tetragonal Ba2GeN2 (space group P4_2/mbc, #135), (001)-oriented surface by r²SCAN => γ_surf 0.35 J/m²
rhombohedral K4PbI6 (space group R-3c, #167) by r2SCAN+rVV10 => V/N 42.3 Å^3/atom
orthorhombic WFeAl2Si2 (space group F222, #22), Va(Fe)[0] defect, under iron-rich conditions by r²SCAN => E_f 2.83 eV
La2Ru (space group I4/mmm), (107) surface by r2SCAN+rVV10 => work function φ 2.52 eV
Rb3VO4 (space group P213) by r²SCAN => V/N 20.0 Å^3/atom
triclinic Y2(O2)3 (space group P-1, #2) by r²SCAN => B0 139 GPa
rhombohedral MgZr2Nb2Al5 (space group R-3m, #166) by r²SCAN => E_f -0.41 eV/atom
tetragonal Mn2Pd9Br (space group P-4m2, #115), (001)-oriented surface by r²SCAN => γ_surf 0.06 J/m²
monoclinic Na3SbO (space group C2/m, #12) by r2SCAN+rVV10 => mass density 2.91 g/cc, formation energy ΔEcp relative to the most competing phases 56 meV atom⁻¹, crystal binding energy relative to isolated atoms 2.86 eV/atom
trigonal LaThNiCuSi2 (space group P3m1, #156) by r²SCAN => B0 103 GPa
orthorhombic Cu2ZnSiTe4 (space group Pna2_1, #33) by HSE => calculated bandgap 1.49 eV; vs measured: Cu2ZnSiTe4 (stannite, I-42m): band gap 1.47 eV (300 K, direct)
rhombohedral CuZnTe2 (space group R3m, #160) by optB86b-vdW => net magnetic moment μ 0.00 μ_B/atom
CoIrGe2 (space group Pmn21) by r²SCAN => mass density 11.40 g/cc, formation energy ΔEcp relative to the most competing phases 44 meV atom⁻¹, crystal binding energy relative to isolated atoms 5.10 eV/atom, DOS at the Fermi level 0.33 per eV per atom
trigonal Na2Ag3MgTe4 (space group P-3m1, #164), Va(Na)[0] defect, under sodium-rich conditions by r²SCAN => E_f 2.46 eV
monoclinic Bi3AsO6 (space group C2/c, #15) by r²SCAN (remark: with most of the surface rearranged) => flatness of the crystal's equilibrium form 1.18
SrYGaGeO6 (space group Pc), (112) surface by r2SCAN+rVV10 => γ_surf 1.55 J/m²
monoclinic In4SbAsP2 (space group C2, #5) by HSE => calculated bandgap 0.81 eV
monoclinic InVO2 (space group C2/m, #12) by r²SCAN => shear modulus G 53 GPa, E 139 GPa
monoclinic Hf3N4 (space group C2/m, #12) by HSE => calculated minimum direct band gap 1.91 eV, calculated Eg (with SOC) 1.88 eV; vs measured: Hf3N4 (I-43d): band gap 2.05 eV (soft X-ray absorption and emission spectroscopy); Hf3N4 (cubic Th3P4 type, I-43d): band gap 1.8 eV (nearly direct; spectroscopy combined with theory, soft X-ray spectroscopy)
Cd3TeSe2 (space group I-4m2) by r2SCAN+rVV10 => net magnetic moment μ 0.00 μ_B/atom
Cs7InAs8S16 (space group P1) by r2SCAN+rVV10 => E_f -0.74 eV/atom
trigonal K2La5In2Te6 (space group P-3m1, #164) by GGA-PBEsol => B0 37 GPa
2H-NbTe2 (space group P63/mmc) by rev-vdW-DF2 => E_f -0.44 eV/atom
monoclinic Ga2Ir3Se4 (space group P2_1/c, #14) by HSE => calculated minimum direct band gap 0.57 eV
monoclinic PtMo2O8 (space group C2/c, #15) by HSE => calculated bandgap 2.49 eV
monoclinic Zn7Al22O40 (space group C2, #5) by r²SCAN => net magnetic moment μ 0.00 μ_B/atom
cubic Ti2C (space group Fd-3m, #227) by r²SCAN => V/N 13.3 Å^3/atom
B2 ZrCo (space group Pm-3m, #221), (210)-oriented surface by r²SCAN => γ_surf 2.28 J/m²
trigonal Ti3Au4C2 (space group P-3m1, #164) by r²SCAN => B0 167 GPa
triclinic NaH2S3 (space group P1, #1) by r2SCAN+rVV10 => mass density 1.84 g/cc, crystal binding energy relative to isolated atoms 2.92 eV/atom
Au2TlAl3 (space group R-3m) by r²SCAN => mass density 8.97 g/cc, formation energy ΔEcp relative to the most competing phases 50 meV atom⁻¹, crystal binding energy relative to isolated atoms 3.61 eV/atom, DOS at the Fermi level 0.31 per eV per atom
Fe2Al (space group P-3m1) by r²SCAN => shear modulus G 83 GPa, E 212 GPa